First-principles data

crystal & symmetry & system & method & remark & result & experiment \\
\hline
Fr$_{2}$Na$_{3}$I$_{5}$ & C2/m & - & DFT (PBEsol) & - & reciprocal of the direction-averaged inverse hole effective mass 0.955 m_e & - \\
GaAl$_{5}$P$_{6}$ & P$\bar{4}$m2 & - & r2SCAN+rVV10 & - & calculated lowest direct bandgap 1.842 eV & - \\
Li$_{2}$MgCdBiSb & Pmm2 & - & PET-MAD-S 1.6 (machine-learned potential) & - & ΔH$_{f}$ -0.52 eV/atom & - \\
NaAgYInI$_{6}$ & R3 & (0001) biaxial strain, ε = +1% & PET-MAD-S 1.6 (machine-learned potential) & - & frequency of the lowest Γ-point optical mode (negative values denote imaginary frequencies) 30.57 cm-1 & - \\
tungsten diarsenide & C2/m & +3% strain along [010], no Poisson relaxation & DFT (PBEsol) & - & frequency of the lowest Γ-point optical mode (negative values denote imaginary frequencies) 118.0 cm-1 & - \\
GaAlS$_{3}$ & Cc & - & DFT (r2SCAN) & - & reciprocal of the direction-averaged inverse hole effective mass 1.421 m_e; Voigt–Reuss–Hill shear modulus 26.00 GPa; isotropic Young's modulus in the Voigt–Reuss–Hill (VRH) scheme 63.33 GPa; Poisson's ratio (Voigt–Reuss–Hill average) 0.218; longitudinal sound speed in the polycrystalline material 4.965 km/s; transverse sound velocity v$_{t}$ of the polycrystalline aggregate 2.981 km/s & - \\
InAl$_{3}$AsSb$_{3}$ & Amm2 & - & mBJ & - & CBM effective mass 0.11 m_e & - \\
ZrNb$_{5}$ & C2/m & - & DFT (r2SCAN) & - & cell volume per atom 18.7 Å³/atom & - \\
Y$_{2}$Ru$_{4}$Ge$_{2}$AsP & Amm2 & - & PET-OMAD-S (machine-learned potential) & - & transverse sound velocity v$_{t}$ of the polycrystalline aggregate 2.951 km/s; Debye temperature from elastic constants 383.1 K & - \\
wurtzite indium monobismuthide & - & - & DFT (LDA) & - & calculated band-gap energy 0.00 eV & - \\
TaNb & Fd$\bar{3}$m & - & PET-OMat-S (machine-learned potential) & - & longitudinal sound speed in the polycrystalline material 4.035 km/s; transverse sound velocity v$_{t}$ of the polycrystalline aggregate 1.293 km/s; Debye temperature from elastic constants 166.3 K & TaNb (alloy, Im-3m): Debye temperature 239 K (calorimetric, T³ term of normal-state heat capacity) \\
CoIrGe2 & Pmn21 & - & optB88-vdW & - & N(E) within ~0.4 eV of E$_{F}$ 0.721 states/eV per atom; mixing energy relative to CoGe and IrGe in the Pnma structure 4.898 meV/atom & - \\
SrAuIn2Ge & I4mm & +1% uniaxial strain along [110] & DFT (r2SCAN) & - & cell length a 4.570 Å; unit-cell edge length c 11.85 Å; density 7.879 g/cm³; mean distance to the closest neighbouring atom 2.812 Å; shortest Au–neighbor distance in the first coordination shell 2.519 Å; longest Au–X distance (X = first-shell neighbor) 2.800 Å & - \\
Cu2InBTe3Se & P1 & - & hybrid DFT (HSE06) & - & highest zone-center phonon frequency of the computed cell 529.0 cm-1; mixing energy relative to Cu$_{2}$InBSe$_{4}$ and Cu$_{2}$InBTe$_{4}$ in the I$\bar{4}$ structure 11.69 meV/atom & - \\
Li$_{6}$AsO$_{5}$I & F$\bar{4}$3m & - & r2SCAN+D3(BJ)-ATM & - & frequency of the lowest Γ-point optical mode (negative values denote imaginary frequencies) 111.9 cm-1; mean electronic dielectric constant ε$_{∞}$ 3.105; zero-frequency electronic refractive index (directional average) 1.762; refractive index difference n$_{e}$ − n$_{o}$ 0.000 & - \\
In2AlGaN3Sb & Cm & - & DFT (PBEsol) & without LO-TO splitting & highest-frequency Γ mode without LO–TO splitting 773 cm-1 & - \\
HfTa4NbC6 & P3m1 & - & HSE12s & - & N(E) within ~0.4 eV of E$_{F}$ 0.256 states/eV per atom & - \\
sodium tetrachlorozincate & Cmmm & - & LAK & - & calculated band-gap energy 4.94 eV & - \\
Li2TiO3 & Cmmm & - & WC & - & CBM effective mass 0.87 m_e & - \\
Na$_{2}$Se$_{5}$ & C2/m & - & DFT (PBEsol) & - & ΔH$_{f}$ -0.48 eV/atom & - \\
tetragonal Al$_2$Mn$_2$YC & No. 123 & - & DFT (r2SCAN) & - & N(E) within ~0.4 eV of E$_{F}$ 0.419 states/eV per atom; spin polarisation of the electronic states near the Fermi level -13.25 %; maximum atom-resolved spin moment 1.529 μ_B & - \\
Mg$_{2}$CdZnTe$_{4}$ & I$\bar{4}$ & - & DFT (LDA) & doubtful: it includes the strain energy of another functional's geometry & ΔH$_{f}$ -0.58 eV/atom & - \\
CuGa$_{2}$AsS$_{2}$ & I$\bar{4}$m2 & - & DFT (PBEsol) & - & cell volume per atom 19.7 Å³/atom & - \\
TaNb$_{2}$Mo$_{2}$Rh & I4mm & at a pressure of 16 GPa & DFT (PBEsol) & - & cell volume per atom 15.2 Å³/atom & - \\